Computed values

According to HSE06, Li2BeSiO4 [Pc] has a magnetic moment per atom of 0.0 μB per atom.
At the r2SCAN+rVV10 level, CaSrSb [#129] (remark: the magnetic order is undecided) shows a magnetic moment per atom of 0.3 μB per atom.
According to r2SCAN, Na2Pd(SeO4)2 [P-1] has a formation energy from the elements of -1.1 eV per atom.
At the r2SCAN level, FeLi2S2 [#12] shows a magnetic moment per atom of 0.0 μB per atom.
According to r2SCAN, NiCo2O4 [Imma] has a formation energy from the elements of -1.3 eV per atom.
According to r2SCAN, A15 Mo3Al [Pm-3n] has a mean atomic volume of 15 Å^3/atom.
At the r2SCAN+rVV10 level, HgAl2Se4 [Fd-3m] shows a mean atomic volume of 23 Å^3/atom. In experiments on HgAl2Se4 (I-4), the volume is 24.99 Å³/atom (diffraction).
At the r2SCAN level, AlCo2GeSi [#156] shows a mean atomic volume of 13 Å^3/atom.
At the r2SCAN+rVV10 level, HgPrTlTe3 [#62] shows a mean atomic volume of 34 Å^3/atom.
At the r2SCAN level, V5C4 [#87] shows a rigidity modulus of 166 GPa and a Young's modulus (Y) of 406 GPa.
At the r2SCAN+U level, BaLaCuFeO5 [P4mm] shows a mean atomic volume of 14 Å^3/atom.
At the r2SCAN level, SnInIr [#129] (non-spin-polarized) shows a bulk modulus B of 125 GPa.